Computed values

PBEsol run on bcc rubidium, +1.6% (001) biaxial strain, out-of-plane dimension fixed finished: average DOS within approximately ±0.2 eV of the Fermi level = 0.897 states/eV per atom, mean carrier speed at the Fermi energy = 7.335 10⁵ m/s, directionally averaged bare plasma frequency = 3.751 eV, intraband plasma energy for polarisation parallel to the basal plane = 3.756 eV, Drude plasma energy ħω_p along the c axis = 3.742 eV, orientationally averaged ρλ figure of merit = 25.53 10⁻¹⁶ Ω m² [expt.: unstrained Rb (Im-3m): plasma energy 3.65 eV (from optical plasma edge, core polarisation neglected)]
PET-OMAD-S (machine-learned potential) run on CaZnSbF (P4/nmm, #129) finished: Voigt–Reuss–Hill shear modulus = 22.48 GPa, aggregate Young's modulus Y (VRH) = 58.79 GPa, single-crystal elastic constant C11 = 108.0 GPa, single-crystal elastic constant C12 = 35.01 GPa, single-crystal elastic constant C13 = 32.38 GPa, single-crystal elastic constant C33 = 61.01 GPa
PBE0@PBE run on BeZnS2 (P3m1, #156), -1% strain applied along the [0001] axis finished: calculated minimum direct band gap = 5.329 eV
LAK run on cubic strontium chloride finished: atomic volume = 28.7 Å3/atom [expt.: volume 28.23 Å³/atom (diffraction)]
PBEsol run on Sn3Ge5 (P-43m) finished: atomic volume = 27.1 Å3/atom
HSE06 run on zinc blende cadmium telluride finished: calculated minimum direct band gap = 1.569 eV [expt.: band gap 1.5 eV (zinc blende)]
GW (G0W0@PBE) run on C (Fd-3m) finished: calculated minimum direct band gap = 7.379 eV [expt.: smallest direct gap 7.4 eV (diamond, 298 K)]
GW (G0W0@PBEsol) run on zinc blende boron arsenide, at 2.5 GPa finished: calculated minimum direct band gap = 4.139 eV [expt.: BAs (zinc blende, F-43m) at ambient pressure: smallest direct gap 4.12 eV (300 K, spectroscopic ellipsometry)]